SevenNet-l3i5 (machine-learned potential) predicts that BaAl2Ti2O8 (P-3) has a lowest optical phonon frequency at Γ (imaginary shown as negative) of 81.10 1/cm.
HSE06 gives BaTeH6 (C2) a calculated electronic band gap of 1.98 eV.
DD-r²SCANH predicts that BiIrS (P2_13, #198) (under uniaxial strain of -3.6% in the [001] direction, other dimensions fixed) has a calculated electronic band gap of 1.27 eV.
PBEsol gives Ag2UBa2S5 (C2/m, #12) a K_0 of 52 GPa.
PBEsol gives Sc2CdSiO6 (R3, #146) (lattice fixed to that of CdIn2SiO6) (remark: doubtful) a reciprocal of the direction-averaged inverse hole effective mass of 3.590 m₀.
SevenNet-l3i5 (machine-learned potential) predicts that InFe6Si (R-3m, #166) has a heat of formation of -0.09 eV atom⁻¹.
PET-MAD-S 1.6 (machine-learned potential) predicts that Sn5S2SeTe2 (R-3m, #166) has a K_0 of 45 GPa.
TM gives TaPt6Ga (P4/mmm) an electronic DOS in a window of about ±0.2 eV centered on the Fermi energy of 0.214 states/eV per atom.
r²SCAN+D3(BJ) gives C3H3IO2 (Cmce, #64) (at p = 1.5 GPa) a maximum distance from H to its first-shell neighbors of 1.083 Å and a relative change in volume ΔV/V_0 of -9.710 %.
LDA (VWN) gives L10 PtCo an electronic DOS in a window of about ±0.2 eV centered on the Fermi energy of 1.146 states/eV per atom, an average v_F of 3.836 10⁵ m/s, a spin polarization near E_F of -57.50 % and a largest atomic spin magnetic moment of 1.786 μB. Experimentally, it has an ordered moment of 1.7 μB (for Co, on a powder).
GAM predicts that NaTl2SbO4 (I-4, #82) has a heat of formation of -1.13 eV atom⁻¹.
r2SCAN predicts that SrSi2-type barium disilicide has a V/N of 25.5 Å³ per atom. Experimentally, BaSi2 (P-3m1) has a volume of 25.20 Å³/atom (diffraction).
r²SCAN+D3(BJ) gives NbZrHf2S8 (P3m1, #156) (under uniaxial strain of +1.6% in the [1-100] direction) an avg. transverse strain ε_T of -0.285 %.
MACE-MPA-0 (machine-learned potential) gives purple plague (AuAl2) (strained +3% in shear between [001] and [110]) a strain energy per atom of 3.022 meV per atom and a τ_shear of 1.731 GPa.
r2SCAN predicts that Bi3Pd8Sr4Sb (Fmm2, #42) (biaxial ε_∥ = -1.5%, (010) plane) has a maximum distance from Sb to its first-shell neighbors of 2.710 Å and a lattice strain perpendicular to the (010) planes of 1.494 %.
r2SCAN gives NiPdYBaO5 (P4mm, #99) (at p = 2.5 GPa) a relative change in volume ΔV/V_0 of -1.898 %.